First-principles data

Task: estimate the DFT (PBEsol) result for Zn2Pb3S3Se2 (R-3m).
Answer: volume 22 Å³ per atom

Q: What does MACE-MPA-0 (machine-learned potential) give for pyrochlore Y2Mo2O7?
A: The volume is 13 Å³ per atom.
As measured, it has a volume of 12.17 Å³/atom (diffraction).

Q: What does MACE-MPA-0 (machine-learned potential) give for MgLu2B6 (P63/mmc)?
A: The volume is 11 Å³ per atom.

Q: What does DFT (PBEsol) give for WCrO6 (P4/nmm) (under 5 GPa pressure) (remark: doubtful: the cell isn't fully relaxed)?
A: The volume is 13 Å³ per atom.